Simulation summary

Sr2TiNbO6 (space group P4/mmm), +0.8% biaxial strain in the (100) plane / PBEsol / mean density of states in a window of roughly ±0.2 eV centred on E_F 0.211 states/eV per atom / energy difference ΔE with respect to the unstrained lattice 1.590 meV/atom / average in-plane stress (tensile positive) 2.688 GPa
rhombohedral Al1 Ga2 In2 N5 (space group R3m) / LDA / density 7.585 g/cc / average nearest-neighbour interatomic distance 2.146 Å / lattice parameter along the a axis 3.059 Å / lattice constant c 37.78 Å / average nearest-neighbor distance at the 6-coordinate In site 2.256 Å
B1 Sb1, 2D sheet / PBEsol+D3(BJ) / formation energy 1.1 eV per atom
2H-SiC (space group P63mc), -1.5% uniaxial strain along [0001] / LDA / lowest optical-branch frequency at the BZ center (negative for an imaginary mode) 263.8 cm-1
S2 Se2 Sn1 Zr1, 2D sheet, +2% uniaxial strain along the shortest lattice vector / PET-OMat-S (machine-learned potential) / energy difference ΔE with respect to the unstrained lattice 2.804 meV/atom / uniaxial membrane stress (negative in compression) 1.067 N/m
rhombohedral Al2 Ga1 Lu1 O6 (space group R3) / MACE-MPA-0 (machine-learned potential) / volume per atom 10 Å3/atom
Ge1 S1 Se1, 2D sheet / LDA / in-plane ⟨Y_2D⟩ 84.10 N/m
h-BN (space group P63/mmc), shear strain of +2.25% between the [11-20] and [1-100] directions / PBE (remark: doubtful) / direction-averaged hole mass m_h (harmonic mean) 0.970 m0
NiCu4Al2 (space group R3m), +2.25% biaxial strain in the (0001) plane / EAM (force field) / volume per atom 13 Å3/atom
HfSi2O6 (space group C222) / PET-OMat-S+D3(BJ) (machine-learned potential) / volume per atom 17 Å3/atom
Mo1 S4 W1, 2D sheet, uniaxial strain of +3% in the sheet plane, transverse to the shortest primitive vector / PBE / in-plane transverse strain -0.629 %
hexagonal Li1 Na2 O4 Sb1 (space group P-6m2) / revPBE / volume per atom 14 Å3/atom
trigonal Al1 As1 In2 Sb2 (space group P3m1), under an applied pressure of 2 GPa / PBE+D3(BJ) / theoretical energy gap 0.0 eV
orthorhombic As1 Ga2 Sb1 (space group Pmm2), biaxial ε_∥ = -1.2%, (100) plane / MACE-MPA-0 (machine-learned potential) / energy difference ΔE with respect to the unstrained lattice 2.596 meV/atom / average in-plane stress (tensile positive) -1.311 GPa
rhombohedral Cd2 I1 P1 (space group R3m), biaxial ε_∥ = -1.5%, (0001) plane / PBE+D3(BJ) / lowest optical-branch frequency at the BZ center (negative for an imaginary mode) 32.21 cm-1
trigonal C2 K2 Pt1 (space group P-3m1), uniaxial strain ∥ [11-20]: +2% / GLLB-SC (remark: doubtful) / average electron effective mass 0.36 m0
orthorhombic Ge1 Nb1 Si1 Ti1 (space group Pmm2), biaxial ε_∥ = -2%, (001) plane / r²SCAN / largest Nb–ligand distance in the first coordination shell 3.165 Å / strain perpendicular to the (001) plane 1.643 %
Ti3Co3Ge2Si (space group P-62m) / LDA / net spin moment 0.0 μB/atom
tetragonal Cr1 La2 O7 Zn2 (space group P-421m) / PBE+U / net spin moment 0.2 μB/atom
WMoSe4 (space group P-6m2), -1.2% biaxial strain in the (0001) plane / GW (G0W0 from PBE) (remark: doubtful) / theoretical lowest direct bandgap 1.796 eV [expt.: unstrained WMoSe4 (alloy, P63/mmc): smallest direct gap = 1.56 eV (optical absorption at room temperature)]
rhombohedral F3 O4 P1 Sn3 (space group R3), biaxial ε_∥ = +0.5%, (0001) plane / LDA / theoretical lowest direct bandgap 3.708 eV [expt.: F3 O4 P1 Sn3 (R3): optical gap = 4.31 eV (at room temperature, by diffuse reflectance, on a powder)]
RuFeNiAl (space group F-43m), -1.6% uniaxial strain along [111] / PBE / net spin moment 1.0 μB/atom
Mo2S3Te (space group Imm2) / optB88-vdW / theoretical energy gap 0.3 eV
tetragonal Pb1 Si6 Sn1 (space group P-42m), with the lattice vectors of SnGeSi6 / GFN1-xTB (tight binding) (remark: without LO-TO splitting) / maximum zone-center phonon frequency (no LO-TO splitting) 504 cm-1